Calculated properties

Within PBEsol, 1T-vanadium diselenide ((0001) in-plane biaxial strain of +1.6%) is found to have a total magnetic moment per atom of 0.3 Bohr magnetons per atom. ordered TaNbGe0.5Si0.5 (P4mm, tetragonal) was studied in HSEsol, where its computed band gap equals 0.0 eV. Al5N2PAs2 (R3m, rhombohedral) was studied in TASK, where its effective mass of electrons equals 0.23 mₑ. SiGe3O8 (P-4) (+2.4% biaxial strain in the (001) plane, other dimensions held) was studied in HSE06+BSE, where its binding energy of the first direct exciton equals 1.434 eV, its first bright exciton energy EX equals 4.648 eV and its index of refraction at 589 nm (excitons included) equals 1.649. Within EAM (force field), TiAgAl5 (P4/mmm, tetragonal) is found to have an atomic volume of 18 Å³/atom. Within HSE06, ordered In0.2Al0.8As0.8Sb0.2 (R3m, rhombohedral) is found to have a computed minimum vertical band gap of 1.307 eV. BaSr3SbBr5 (Imm2) (-0.8% biaxial strain in the (010) plane) was studied in PBEsol, where its lowest zone-center optical phonon frequency (negative if imaginary) equals 34.90 cm⁻¹. Within PBEsol, LaPt2Ga (R-3m) (remark: without LO-TO splitting) is found to have a highest Γ-point phonon frequency of 207 cm⁻¹. Within r2SCAN, Ta3AlC2 MAX phase (pressurized to 8 GPa) is found to have a lattice constant a of 3.057 Å, a lattice parameter c of 18.98 Å, a ρ_calc of 12.84 g/cm^3, a mean nearest-neighbour distance of 2.280 Å, a shortest bond length from C to its first coordination sphere of 2.170 Å and a longest C–X distance (X = first-shell neighbor) of 2.193 Å. Measurements on Ta3AlC2 (P63/mmc) at ambient pressure find a = 3.09, c = 19.16 Å and a density of 12.2 g/cm³ (theoretical density from lattice parameters). Within PET-MAD-S 1.6 (machine-learned potential), Rh2PtCu3 (Amm2) (+4.5% shear strain between [100] and [010]) (remark: without LO-TO splitting) is found to have a highest Γ-point phonon frequency of 243 cm⁻¹. Within r2SCAN+rVV10, GeBiSe3 (P-31m, trigonal) is found to have an effective mass of electrons of 0.14 mₑ. FeCuP (P4/nmm, tetragonal) was studied in HSE06, where its C33 equals 321.6 GPa, its C44 equals 45.29 GPa and its Poisson's ratio (Hill) equals 0.318. Na2CdZrO4 (I-4, tetragonal) was studied in MACE-MPA-0 (machine-learned potential), where its C44 equals 30.43 GPa, its Poisson's ratio (Hill) equals 0.349, its longitudinal wave velocity of the polycrystalline aggregate equals 4.349 km s⁻¹, its polycrystalline shear wave velocity equals 2.092 km s⁻¹ and its elastic Debye temperature θD equals 273.6 K. GaSi5 (P-6m2) was studied in PBEsol (remark: without LO-TO splitting), where its highest Γ-point phonon frequency equals 288 cm⁻¹. ScLiGa2 (R-3m) (on the lattice of ScCuGa2) was studied in r2SCAN, where its basal-plane ρe-ph at 300 K equals 22.51 μΩ cm, its phonon resistivity ρph parallel to c at T = 300 K equals 23.13 μΩ cm, its electron-phonon coupling constant λ equals 0.344 and its mean free path le of conduction electrons at 300 K equals 7.934 nm. In2Ga2AlN5 (I-4m2) was studied in HSE06, where its computed band gap equals 2.0 eV. Within PBEsol, ordered Pd2Ge0.5Si0.5 (P4/mmm, tetragonal) is found to have a C33 of 214.5 GPa, a C44 of 42.34 GPa, an orientationally averaged unscreened plasma frequency of 6.685 eV, an unscreened plasma energy in the basal plane of 5.629 eV, a ħω_p,c of 8.407 eV and a direction-averaged ρλ of 11.08 10⁻¹⁶ Ω m². ordered In0.75Al0.25P0.5As0.5 (Amm2, orthorhombic) (uniaxial [001] strain of +1.5%, laterally clamped) was studied in PET-OMAD-S (machine-learned potential) (remark: without LO-TO splitting), where its highest Γ-point phonon frequency equals 354 cm⁻¹. Within HSE06, chalcopyrite cadmium germanium phosphide (I-42d, tetragonal) ((001) in-plane biaxial strain of +1%) is found to have an atomic volume of 23 Å³/atom. When unstrained CdGeP2 (I-42d) is measured, the volume is 22.15 Å³/atom (diffraction). Within PBEsol, FePd2Cu (P4/mmm, tetragonal) is found to have a lowest zone-center optical phonon frequency (negative if imaginary) of 110.3 cm⁻¹. Sr2PtO4 (Cmmm) was studied in MACE-MPA-0 (machine-learned potential), where its Hill shear modulus equals 37.06 GPa, its E_Hill equals 96.85 GPa, its Poisson's ratio (Hill) equals 0.307, its longitudinal wave velocity of the polycrystalline aggregate equals 4.685 km s⁻¹, its polycrystalline shear wave velocity equals 2.474 km s⁻¹ and its elastic Debye temperature θD equals 320.1 K. IrNiSn4 (P4/mmm, tetragonal) was studied in r2SCAN, where its lattice constant a equals 4.460 Å, its lattice parameter c equals 6.251 Å, its ρ_calc equals 9.690 g/cm^3 and its mean nearest-neighbour distance equals 2.710 Å. Within HSE06, LaPdSi (P-6m2, hexagonal) (+1.2% uniaxial strain parallel to [1-100]) is found to have a computed band gap of 0.0 eV. NaMoCl6 (R-3, rhombohedral) (uniaxial [0001] strain of +3%, laterally clamped) was studied in r2SCAN, where its mean nearest-neighbour distance equals 2.403 Å, its shortest bond length from Cl to its first coordination sphere equals 2.339 Å and its longest Cl–X distance (X = first-shell neighbor) equals 2.339 Å.